First-principles data

At the HISS+SOC level, Cs2AgAs [Cmcm, No. 63] (+4.5% (001) biaxial strain, out-of-plane dimension fixed) shows a calculated E_gap of 1.63 eV.

At the r2SCAN level, NaInTe2 [P-3m1] shows an average lattice thermal conductivity at 300 K of 1.063 W/(m K), a lattice thermal conductivity perpendicular to the c axis at 300 K of 1.249 W/(m K), a c-axis component of the lattice thermal conductivity tensor at 300 K of 0.691 W/(m K) and a lattice thermal conductivity (κxx + κyy + κzz)/3 at 300 K with one isotope per element of 1.066 W/(m K).

At the WC level, TaWMoRh [P4mm] shows an electronic DOS in a window of about ±0.2 eV centered on the Fermi energy of 0.929 states/eV per atom and an average Fermi velocity of 3.385 10⁵ m/s.

At the r²SCAN+SOC level, MnB4 [Pnnm] shows an electronic DOS in a window of about ±0.2 eV centered on the Fermi energy of 0.109 states/eV per atom, a largest atomic spin magnetic moment of 0.717 μB and a highest atom-resolved orbital moment mL in absolute value of 0.000 μB.

At the r²SCAN+D3(BJ) level, Ga3TeSe2 [Cm] (+0.5% biaxial strain in the (001) plane) shows a mean atomic volume of 26.9 Å^3/atom.

At the PBEsol on HSE06 bands + spin-orbit coupling level, InAlS3 [R3m, No. 160] ((0001) biaxial strain, ε = +2.25%) shows an isotropically averaged electron mobility μe at 300 K of 200.9 cm² V⁻¹ s⁻¹, a directionally averaged electron mobility in the plane of the applied strain at T = 300 K of 222.1 cm² V⁻¹ s⁻¹ and a μe,⊥(300 K) along the strain-plane normal of 158.5 cm² V⁻¹ s⁻¹.

At the r2SCAN level, Zr2Pt2GaSb [I-42d, No. 122] (pressure: 1 GPa) shows a lowest q = 0 optical phonon frequency ν_opt (minus sign if imaginary) of 99.48 cm⁻¹.

According to PBEsol, YScAg2 [P4/mmm, No. 123] has an electronic DOS in a window of about ±0.4 eV centered on the Fermi energy of 0.930 states/eV per atom, a shear modulus (VRH average) of 29.52 GPa, a modulus of elasticity (Hill average) of 79.07 GPa, a highest phonon frequency at q = 0 for the cell used in the calculation of 180.9 cm⁻¹, a mixing enthalpy with respect to Pm-3m YAg and Pm-3m ScAg of 23.04 meV atom⁻¹ and a Poisson's ratio from the Hill-averaged bulk and shear moduli of 0.339.

In experiments on HgTe (zinc blende, F-43m), the highest zone-centre phonon is 116 cm⁻¹ (film, 1.5 K, resonant Raman scattering). According to Stillinger-Weber (force field), mercuric telluride (HgTe) [F-43m, No. 216] (uniaxial strain ε = -1% along [111]) (remark: without LO-TO splitting) has a top zone-centre optical mode of 172 cm⁻¹.

According to HSE06, ZnCdP4 [Pc] (+4.5% shear strain between [010] and [001]) has a calculated E_gap of 2.08 eV.

At the r2SCAN level, Nb8Ga [Fmmm, No. 69] shows a density of 8.459 g/cm³, a mean nearest-neighbour (NN) spacing of 2.815 Å, a lattice parameter a of 4.613 Å, a cell parameter along the b axis of 9.844 Å, a unit cell dimension c of 14.06 Å and an average Ga-site bond length (14 nearest neighbors) of 3.016 Å.

At the rev-vdW-DF2 level, 1T-HfSe2 [P-3m1] shows a lowest q = 0 optical phonon frequency ν_opt (minus sign if imaginary) of 94.29 cm⁻¹.

At the r2SCAN level, ZrAgZn2 [P4/mmm, No. 123] shows a mean atomic volume of 17.4 Å^3/atom.

At the GFN1-xTB (tight binding) level, SnSi7 [Cm] shows a lowest q = 0 optical phonon frequency ν_opt (minus sign if imaginary) of 57.45 cm⁻¹.

At the HSE06 level, AuGa5 [P-62m, No. 189] (remark: doubtful: it relaxed to a cell whose proportions differ from the given one's by over 8%) shows a calculated E_gap of 0.00 eV.

At the HSE12s level, GaAl3N3P [Amm2, No. 38] (pressure: 3 GPa) shows a mean atomic volume of 12.4 Å^3/atom.